Computed values

DFT (PBE) gives the (100) facet of niobium(IV) oxide (NbO<sub>2</sub>) in C2/m, #12 (18.5 Å film) a DOS within ~0.2 eV of E<sub>F</sub> of 0.336 states/eV per atom.
MACE-MPA-0 (machine-learned potential) predicts that the (010) surface of ZrGa2 in Cmmm (6.5 Å film) has a surface energy γ of 1.32 J m⁻².
DFT (PBEsol) gives a neutral missing zirconium atom (VZr) in ordered Hf<sub>0.5</sub>Zr<sub>0.5</sub>As<sub>2</sub> in Pmn2<sub>1</sub>, #31 (24-atom cell) a DOS within ~0.4 eV of E<sub>F</sub> of 0.319 states/eV per atom.
LAK gives PbAu<sub>2</sub>P<sub>2</sub> in Cmcm, #63 a DOS within ~0.4 eV of E<sub>F</sub> of 0.296 states/eV per atom.
r2SCAN+rVV10 predicts that tantalum on the hafnium site (TaHf) in HfWSTe<sub>3</sub> in P3m1, #156 (1 in 4) (remark: doubtful: it includes the strain energy of another functional's geometry) has a ΔE<sub>sub</sub> of 1.41 eV.
PET-OMAD-S+D3(BJ) (machine-learned potential) gives InGaSe2 in Cm a formation energy from the elements of -0.45 eV/atom.
DFT (PBEsol) gives a neutral Si vacancy (site 1 of 2) in NbSi2C3 in P3m1 (24-atom cell) an average nearest-neighbor outward relaxation at the defect site of 0.227 Å and a maximum host-atom displacement of 0.251 Å.
PET-OMat-S (machine-learned potential) predicts that NaKTe in Pnma, #62 has a volume per atom of 34.9 Å^3/atom. When NaKTe (Pnma) is measured, the volume is 33.78 Å³/atom (diffraction).
RPBE gives AgLi<sub>3</sub> (0001) in P6<sub>3</sub>/mmc, #194 (7.0 Å film) (remark: doubtful: it includes the strain energy of another functional's geometry) a surface energy γ of 0.59 J m⁻².
DFT-LDA gives InGaScN3 in P21 a formation energy from the elements of -0.96 eV/atom.
DFT (PBEsol) predicts that ordered CdBeS<sub>1.5</sub>Te<sub>0.5</sub> (11-20) in P3m1, #156 (9.8 Å film) has an ionization potential (IP) of 5.14 eV.
vdW-DF-cx gives ordered Mg<sub>0.5</sub>Zn<sub>0.5</sub>F<sub>2</sub> in I4<sub>1</sub>md, #109 a calculated energy gap of 4.77 eV.
DFT (PBE) predicts that B1 lead monotelluride (110) (18.6 Å film) has an ionization potential (IP) of 4.78 eV. As measured, PbTe (Fm-3m) has an ionisation energy of 5 eV (photoemission threshold).
CHGNet 0.3.0 (machine-learned potential) gives Ti<sub>2</sub>ZrC<sub>3</sub> (10-10) in P-3m1, #164 (5.5 Å film) a surface energy γ of 2.83 J m⁻².
mBJ gives AlTaO4 in I41md a calculated width of the largest electronic gap close to E<sub>F</sub> of 4.131 eV and a calculated HOMO-LUMO gap of 4.131 eV.
PBE+D3(BJ) gives ordered In<sub>0.5</sub>Ga<sub>0.5</sub>N in Pmn2<sub>1</sub>, #31 (remark: doubtful: it includes the strain energy of another functional's geometry) a formation energy from the elements of -0.25 eV/atom.
r2SCAN meta-GGA gives Cu2In2SSe3 in C2 (remark: doubtful: it includes the strain energy of another functional's geometry) a formation energy from the elements of -0.58 eV/atom.
DFT (PBE) predicts that rutile tungsten(IV) oxide (100) in P4<sub>2</sub>/mnm, #136 (10.0 Å film) has a mean distance to the closest neighbouring atom of 1.945 Å, a separation of the film's two opposite outermost atomic planes of 10.12 Å and a minimum nearest-neighbour distance of 1.886 Å.
DFT (PBE) gives zinc blende gallium(III) antimonide (110) in F-43m, #216 (4.4 Å film) an ionization potential (IP) of 4.82 eV. Experimentally, the (110) surface of GaSb (F-43m) has an ionisation energy of 4.79 eV (single crystal, (110) face, 1x1 surface).
DFT (PBE) predicts that Sn substituting for In in CuPt-ordered InGaSb2 in R3m (1 in 7) has a cell length a of 4.560 Å, a c lattice constant of 22.37 Å, an average distance from the dopant site to its 4 nearest neighbors of 2.868 Å and a volumetric strain based on volume per atom of 0.782 %.
HSE06@PBE gives a neutral missing selenium atom (VSe) (site 2 of 3) in ZnCd<sub>5</sub>Se<sub>3</sub>Te<sub>3</sub> in Cm, #8 (36-atom cell) a calculated width of the largest electronic gap close to E<sub>F</sub> of 1.542 eV and a calculated HOMO-LUMO gap of 1.542 eV.
vdW-DF-C09 predicts that Fe substituting for Ni in MnP-type NiSi in Pnma (12.5% Fe) has a DOS within ~0.4 eV of E<sub>F</sub> of 0.311 states/eV per atom.
DFT (PBE) gives Mn<sub>3</sub>Pt<sub>2</sub>CoFe<sub>2</sub> in C2/m, #12 a ρ<sub>calc</sub> of 11.11 g cm⁻³, a mean distance to the closest neighbouring atom of 2.596 Å, a cell length a of 9.202 Å, a cell length b of 5.369 Å, a c lattice constant of 5.192 Å and a conventional unit-cell parameter β of 122.2 °.
DFT (PBE) predicts that ScMgCaGe<sub>2</sub> in Cmmm, #65 has a calculated energy gap of 0.00 eV.